At the HSE12s level, a PdCs₂S₂(010) slab (Immm, No. 71) (11.0 Å film) shows an E_vac − E_CBM of 2.77 eV.

According to MACE-MPA-0 (machine-learned potential), VIn2Ga2 (Fmmm) has an E_form of 0.01 eV/atom.

According to MS-B86bl, an Au₃Mg₄As(10-10) slab (R-3m, No. 166) (4.0 Å film) has a vacuum work function of 3.94 eV.

According to v2-sregTM, Cu₃Ag₅ (C2/m, No. 12) has a density of states within about 0.2 eV of the Fermi energy of 0.276 states/eV per atom.

According to HSE, neutral V_N in WMnN₂ (P6₃/mmc, No. 194) (32-atom cell) (remark: doubtful) has a net magnetic moment of the simulation cell (spin only) of 35.01 μ_B.

According to rVV10, Cl substituting for Se (site 1 of 2) in Mo2SeTe3 (P1) (1 in 4) (remark: doubtful) has a net magnetic moment of the simulation cell (spin only) of 0.305 μ_B and a maximum atom-resolved spin moment of 0.095 μ_B.

At the r²SCAN level, Zn₃RhCa₃ (P-1, No. 2) shows a density of states within about 0.4 eV of the Fermi energy of 0.561 states/eV per atom.

At the HISS level, Zn₂IrMg (I4/mmm, No. 139) shows a density of states within about 0.4 eV of the Fermi energy of 0.272 states/eV per atom.

According to SCAN+rVV10, neutral V_Ti in AlTi₂O (P6₃/mmc, No. 194) (32-atom cell) has a density of states within about 0.4 eV of the Fermi energy of 0.572 states/eV per atom.

At the HSE level, a BiCoRbCl₆(11-20) slab (P312, No. 149) (10.0 Å film) shows an E_vac − E_CBM of 3.62 eV.

As measured, TeO2 (P212121) has a = 4.343 Å (single crystal, 296 K, single-crystal X-ray diffraction, on the paper's own axes). According to HSE, γ-TeO2 (P212121) has a length of lattice vector a of 4.466 angstrom and a unit cell dimension c of 8.876 angstrom.

Experimentally, AlNi3 (Pm-3m) has a bulk modulus of 165 GPa (powder, energy-dispersive XRD in diamond anvil cell). At the PET-OMat-S (machine-learned potential) level, γ′-AlNi₃ shows an incompressibility of 186 GPa.

At the MACE-MPA-0 (machine-learned potential) level, a Mn₂V₆Ti(100) slab (C2/m, No. 12) (17.6 Å film) shows a surface energy σ of 2.83 J m-2.

According to HSE, Fe_Rh (site 1 of 2) in Rh₂Mo (Pnma, No. 62) (1 in 16) has a density of states within about 0.4 eV of the Fermi energy of 0.415 states/eV per atom.

According to rev-vdW-DF2, a 2D form of IrHgCl₆ (C2, No. 5) (2 layers) has a net spin moment of 0.09 Bohr magnetons per atom.

At the GGA-PBEsol level, MnSbS₂Cl (Pnma, No. 62) (remark: not the ground state) shows an average volume per atom of 21.1 Å3/atom.

According to GGA-PBEsol, Pd_Si in HP3-SiS₂ (1 in 8) has a net magnetic moment of the simulation cell (spin only) of 2 μ_B and a maximum atom-resolved spin moment of 0.521 μ_B.

According to HSE, a 2D form of Mn₃CrTe₈ (R-3m, No. 166) (2 layers) has a vacuum work function of 5.18 eV.

According to r²SCAN, Sb_Hg (next to 4 Te) in Hg₂CdSTe₂ (Imm2, No. 44) (1 in 10) has a calculated largest gap near E_F of 0.474 eV and a calculated E_gap (HOMO-LUMO) of 0.000 eV.

At the PET-OMat-S+D3(BJ) (machine-learned potential) level, ordered CsNa₀.₅Li₀.₅Se (P-4m2, No. 115) shows a C44 of 9.64 GPa, a Poisson's ratio ν_H in the Hill approximation of 0.276, a polycrystalline longitudinal elastic wave velocity v_l of 2.945 km/s, a transverse acoustic velocity v_T in polycrystalline form of 1.638 km/s and a Θ_D (elastic) of 173.6 K.

According to r²SCAN, Bi₃Pd₂Sr₂ (C2/m, No. 12) has a length of lattice vector a of 11.45 angstrom, a b of 4.569 angstrom, a unit cell dimension c of 7.941 angstrom, a crystal density of 8.675 g/cm³, a mean NN distance of 2.993 angstrom and a conventional unit cell angle β of 110.8 °.

At the GGA-PBEsol level, neutral V_Ge (site 2 of 4) in Ge₄Si₁₁C (Cm, No. 8) (32-atom cell) shows a density of states within about 0.4 eV of the Fermi energy of 0.185 states/eV per atom.

According to r²SCAN, Zn_Mg (next to 4 Hf and 8 In) in In₄HfMg₃ (C2/m, No. 12) (1 in 12) has a substitutional energy of 0.13 eV.

At the r²SCAN+D4 level, the (10-10) surface of TeO3 (R-3c) (7.2 Å film) shows a valence band maximum below the vacuum level of 8.52 eV.

According to HSE06+D3(BJ), Ge_P in SnP₂O₆F₂ (P-3, No. 147) (1 in 6) has a calculated largest gap near E_F of 5.198 eV, a calculated E_gap (HOMO-LUMO) of 0.643 eV, a net magnetic moment of the simulation cell (spin only) of 1 μ_B and a maximum atom-resolved spin moment of 0.268 μ_B.

At the optPBE-vdW level, neutral V_Ge (site 1 of 7) in Ge₇C (Imm2, No. 44) (32-atom cell, Ge-rich) (remark: doubtful: it includes the strain energy of another functional's geometry) shows a ΔE_f of 1.23 eV.

At the GGA-PBEsol level, neutral V_Sc (8-fold site) in Cu₂PtSc₄Mg (R-3m, No. 166) (32-atom cell) shows a density of states within about 0.4 eV of the Fermi energy of 0.818 states/eV per atom.

At the optB88-vdW level, Al₃PtCa₂ (R-3m, No. 166) (remark: doubtful: it includes the strain energy of another functional's geometry) shows an E_form of -0.69 eV/atom.

According to GGA-PBEsol, Cu₂AgNi (R-3m, No. 166) has a lowest q = 0 optical phonon frequency ν_opt (minus sign if imaginary) of 66.31 cm^-1.

At the r²SCAN+SOC level, the (100) surface of YPtAg2 (I4/mmm) (6.0 Å film) shows a surface energy σ of 1.52 J m-2.

According to HSE12s, a Pt₆FeV₂(10-10) slab (P-62m, No. 189) (6.4 Å film) (remark: not the ground state) has a calculated energy gap of 0.00 eV.

At the r²SCAN+rVV10 level, a sheet of Mo2SSe2Te (Cm) (1 layer) (remark: doubtful) shows a valence band maximum below the vacuum level of 5.14 eV.